Calculated properties

We ran r2SCAN on a N(C) center in V4C2PS [P-6m2] (1 in 8) and found that its cell length a is 3.092 Å, its length of lattice vector c is 10.73 Å, its mean dopant–neighbour distance over the 6 closest atoms is 2.058 Å and its volume change per atom is -0.090 %.
We ran r2SCAN on a N(O) center (site 3 of 5) in α-nickel molybdate (6.25% N) and found that its cell length a is 9.472 Å, its b-axis lattice constant is 8.739 Å, its length of lattice vector c is 7.645 Å, its mean dopant–neighbour distance over the 4 closest atoms is 2.048 Å and its volume change per atom is -0.698 %.
When SrW2S6 [C2/m] is calculated with r2SCAN, the cell length a is 6.002 Å, the b-axis lattice constant is 10.64 Å, the length of lattice vector c is 6.770 Å, the density is 5.009 g/cc, the mean nearest-neighbour (NN) spacing is 2.400 Å and the mean W–neighbor distance (7 nearest neighbors) is 2.468 Å.
We ran r2SCAN on a Bi(Hf) center in Co2HfSi2 [I4/mmm] (1 in 5) and found that its cell length a is 3.753 Å, its length of lattice vector c is 9.554 Å, its mean dopant–neighbour distance over the 16 closest atoms is 2.991 Å and its volume change per atom is 2.995 %.
We ran r2SCAN on Mn substituting for Cd (site 1 of 3) in MgCd5Te6 [R3] (1 in 10) and found that its cell length a is 7.984 Å, its length of lattice vector c is 22.66 Å, its mean dopant–neighbour distance over the 4 closest atoms is 2.752 Å and its volume change per atom is -0.830 %.
When MgGa2SiAs4 [I-42m] is calculated with r2SCAN, the cell length a is 5.768 Å, the length of lattice vector c is 11.11 Å, the density is 4.416 g/cc, the mean nearest-neighbour (NN) spacing is 2.415 Å and the shortest interatomic distance d_min is 2.361 Å.
When a Ga(Si) center (site 2 of 3) in MoNi2Si3 [R3m] (1 in 12) is calculated with r2SCAN, the cell length a is 3.767 Å, the length of lattice vector c is 20.11 Å, the mean dopant–neighbour distance over the 4 closest atoms is 2.383 Å and the volume change per atom is 0.863 %.
When YCo2Si2 [I4/mmm] is calculated with r2SCAN, the cell length a is 3.852 Å, the length of lattice vector c is 9.728 Å, the density is 6.050 g/cc, the mean nearest-neighbour (NN) spacing is 2.404 Å and the shortest interatomic distance d_min is 2.254 Å. Experiment gives it a = 3.888, c = 9.734 Å (powder, X-ray diffraction).
We ran r2SCAN on an Ag(Ti) center in α2-trititanium aluminide (1 in 18) and found that its cell length a is 5.756 Å, its length of lattice vector c is 4.627 Å, its mean dopant–neighbour distance over the 12 closest atoms is 2.879 Å and its volume change per atom is 0.083 %.
When Ca2GaBi4 [I4/mmm] is calculated with r2SCAN, the cell length a is 6.716 Å and the length of lattice vector c is 9.647 Å.
We ran r2SCAN on a Se(As) center in Al3BP3As [Pmm2] (1 in 4) and found that its cell length a is 3.717 Å, its b-axis lattice constant is 7.519 Å, its length of lattice vector c is 5.318 Å, its mean dopant–neighbour distance over the 4 closest atoms is 2.484 Å and its volume change per atom is -0.292 %.
We ran r2SCAN on K4Ta3BiO12 [Im-3m] and found that its cell length a is 8.057 Å.
When a Mn(Ta) center in TaCo2 [Fd-3m] (25% Mn) is calculated with PBEsol, the cell length a is 6.589 Å, the mean dopant–neighbour distance over the 16 closest atoms is 2.746 Å and the volume change per atom is -2.405 %.
We ran r2SCAN on NiCu2 [P-3m1] and found that its cell length a is 2.493 Å and its length of lattice vector c is 6.143 Å.
When a Br(Ru) center in TiSi2-type RuAl2 (1 in 8) is calculated with r2SCAN, the cell length a is 4.716 Å, the b-axis lattice constant is 8.070 Å, the length of lattice vector c is 9.057 Å, the mean dopant–neighbour distance over the 10 closest atoms is 2.763 Å and the volume change per atom is 4.502 %.
When CdHgGeSe4 [I-4] is calculated with r2SCAN, the cell length a is 5.752 Å and the length of lattice vector c is 11.50 Å.
When Cu2VS4 [P-42m] is calculated with r2SCAN+D3(BJ), the cell length a is 5.357 Å, the length of lattice vector c is 4.928 Å, the density is 3.596 g/cc, the mean nearest-neighbour (NN) spacing is 2.194 Å and the mean S–neighbor distance (3 nearest neighbors) is 2.229 Å.
We ran r2SCAN on a Pb(In) center in CaLaZnIn [F-43m] (1 in 8) and found that its cell length a is 7.654 Å, its mean dopant–neighbour distance over the 8 closest atoms is 3.327 Å and its volume change per atom is 0.306 %.
When Cu substituting for Ga in GaS [R-3m] (1 in 14) is calculated with r2SCAN+D3(BJ), the cell length a is 3.614 Å, the length of lattice vector c is 22.72 Å, the mean dopant–neighbour distance over the 4 closest atoms is 2.271 Å and the volume change per atom is -0.781 %.
We ran r2SCAN+D3(BJ) on a Ga(Si) center in orthorhombic silicon disulfide [Ibam] (1 in 12) and found that its cell length a is 5.354 Å, its b-axis lattice constant is 9.780 Å, its length of lattice vector c is 5.551 Å, its mean dopant–neighbour distance over the 4 closest atoms is 2.273 Å and its volume change per atom is -0.188 %.
When a Fe(Nb) center in La2NbO5 [I4/m] (1 in 4) is calculated with HSE06, the cell length a is 8.917 Å, the length of lattice vector c is 6.088 Å, the mean dopant–neighbour distance over the 4 closest atoms is 1.801 Å and the volume change per atom is -2.483 %.
We ran r2SCAN+D3(BJ) on a Sb(W) center (site 3 of 3) in TaW3S4Se4 [Pm] (1 in 6) and found that its cell length a is 5.810 Å, its b-axis lattice constant is 3.358 Å, its length of lattice vector c is 12.62 Å, its mean dopant–neighbour distance over the 6 closest atoms is 2.614 Å and its volume change per atom is 4.171 %.
We ran PBEsol on KLiSe [P4/nmm] and found that its cell length a is 4.457 Å, its length of lattice vector c is 7.189 Å, its density is 2.907 g/cc, its mean nearest-neighbour (NN) spacing is 2.851 Å and its mean Li–neighbor distance (4 nearest neighbors) is 2.625 Å. Experiment gives KLiSe (P4/nmm) a = 4.517, c = 7.241 Å (Guinier X-ray powder diffraction).
When a Rh(Zn) center in wurtzite zinc oxide (1 in 18) is calculated with r2SCAN, the cell length a is 3.254 Å, the length of lattice vector c is 5.251 Å, the mean dopant–neighbour distance over the 4 closest atoms is 2.136 Å and the volume change per atom is 1.321 %.